Simulation summary

With SevenNet-l3i5+D3(BJ) (machine-learned potential), we obtain for C20H14N2O8 (No. 2) (remark: without LO-TO splitting) a highest-frequency Γ mode without LO–TO splitting of 3138 cm⁻¹. With r2SCAN, we obtain for TiTa4Re5 (No. 123) an electronic density of states near the Fermi level (within about 0.2 eV) of 0.456 states/eV per atom, a G_VRH of 135.3 GPa, an E_Hill of 350.0 GPa, an elastic stiffness c11 of 495.1 GPa, an elastic stiffness c12 of 178.3 GPa and an elastic stiffness c13 of 176.4 GPa. Calculations on CoSn2 (I4/mcm) (-1.5% uniaxial strain along [001]) with r2SCAN yield a cell volume per atom of 18 Å³/atom. When unstrained CoSn2 (I4/mcm) is measured, the volume is 18.42 Å³/atom (diffraction). Calculations on K5AgO2Po (P4/mmm) with r2SCAN yield an incompressibility of 23 GPa.